Simulation summary

orthorhombic Ti₃WCN in Amm2 / hybrid DFT (HSE06) / theoretical band-gap energy: 0.0 eV
SrAl2O4 in C2 / DD-RSH-CAM / theoretical band-gap energy: 8.3 eV; vs lab value: SrAl2O4 (P21): band gap = 6.5 eV
YRuO3 in Pnma, +2.4% biaxial strain in the (010) plane / hybrid DFT (HSE06) (remark: doubtful) / theoretical band-gap energy: 1.5 eV; vs lab value: unstrained YRuO3 (Pnma): band gap = 0.07 eV (temperature dependence of resistivity)
monoclinic Al₃InAsSb₃ in Cm, under 1 GPa / DFT (PBEsol) / theoretical band-gap energy: 0.4 eV
hexagonal Co₂Ru₃Nb in P6̄m2 / rMS-RPBEl / theoretical band-gap energy: 0.0 eV
orthorhombic Pd₂B in Pnnm, biaxially strained by -3.6% in the (100) plane / r²SCAN-L / theoretical band-gap energy: 0.0 eV
LiNbO3-type TiZnO₃, under uniaxial strain of +1.6% in the [11̄00] direction, other dimensions fixed / DD-RSH-CAM / theoretical band-gap energy: 5.8 eV; vs lab value: unstrained TiZnO3 (R-3): band gap = 3.1 eV
ZnScSe2 in P4/mmm, on the lattice of MgScSe2 / HISS / theoretical band-gap energy: 0.0 eV
trigonal VWSi₂C₄ in P3m1 / HISS / theoretical band-gap energy: 0.0 eV
tetragonal HfPb₂Se₄ in I4/mmm / WC / theoretical band-gap energy: 0.4 eV
trigonal Hg₃SSe₂ in P3m1, under 4 GPa / mBEEF / theoretical band-gap energy: 0.0 eV
orthorhombic SnGeO₄ in Pmmm, under uniaxial strain of +4.5% in the [100] direction, other dimensions fixed / DD-r²SCANH / theoretical band-gap energy: 3.0 eV
ScHfSb in P4/nmm / SOGGA / theoretical band-gap energy: 0.0 eV
monoclinic GaCdCuS₃ in Cm, biaxially strained by -1.5% in the (001) plane / PBE0 / theoretical band-gap energy: 2.1 eV
tetragonal Mo₄W₅ in I4/mmm, under 10 GPa / DFT (PBEsol) / theoretical band-gap energy: 0.0 eV
Si5C3Ge2 in I-4m2, +1.6% biaxial strain in the (001) plane / AM05 / theoretical band-gap energy: 0.0 eV
Sr2Ca2Bi2S in I4/mmm, -1.5% uniaxial strain along [001] / hybrid DFT (HSE06) / theoretical band-gap energy: 1.2 eV
monoclinic ZnCd₃Se₃Te in Pm / WC / theoretical band-gap energy: 0.5 eV
rock-salt MgSe in Fm-3m, -4.5% uniaxial strain along [111], other dimensions held / hybrid DFT (HSE06) / theoretical band-gap energy: 2.4 eV; vs lab value: unstrained MgSe (zincblende, F-43m): band gap = 4.0 eV
monoclinic Ca₆Se₃O₂ in C2/m, under biaxial strain of +1% in the (001) plane, other dimensions fixed / hybrid DFT (HSE06) / theoretical band-gap energy: 0.7 eV
delafossite CuInO₂ in R3̄m / evGW@r²SCAN / theoretical band-gap energy: 2.1 eV
cubic AlTiSr₂O₆ in Fm3̄m, in the unit cell of Sr₂ZrAlO₆ / rMS-RPBEl / theoretical band-gap energy: 0.0 eV
tetragonal Ga₂InZr in I4̄m2 / rev-vdW-DF2 / theoretical band-gap energy: 0.0 eV
trigonal Zr₃C₂ in P3̄m1, biaxially strained by +0.75% in the (112̄0) plane / hybrid DFT (HSE06) / theoretical band-gap energy: 0.0 eV
tetragonal GaIrLaN in P4/nmm / hybrid DFT (HSE06) / theoretical band-gap energy: 0.0 eV
monoclinic Ca₆Te₂S₃Se in C2, in the unit cell of Sr₆Te₂S₃Se / hybrid DFT (HSE06) / theoretical band-gap energy: 3.0 eV
tetragonal AlZn₆Ta in P4/mmm / DFT-LDA / theoretical band-gap energy: 0.0 eV
monoclinic InRb₂CsBr₄ in P2/m, under uniaxial strain of +3.6% in the [010] direction, other dimensions fixed / TASK / theoretical band-gap energy: 4.9 eV
AlSb in F-43m / hybrid DFT (HSE06) / theoretical band-gap energy: 1.8 eV; vs lab value: band gap = 1.6 eV (zincblende, 0 K)
rhombohedral GaInSc₂N₄ in R3̄m / HSE12 / theoretical band-gap energy: 3.3 eV
Na2PtI6 in R-3, +3% uniaxial strain along [11-20], other dimensions held / HSE06+D3(BJ) / theoretical band-gap energy: 1.6 eV
La2AgAuIn2Ga4 in C2, -1.6% biaxial strain in the (001) plane / hybrid DFT (HSE06) / theoretical band-gap energy: 0.0 eV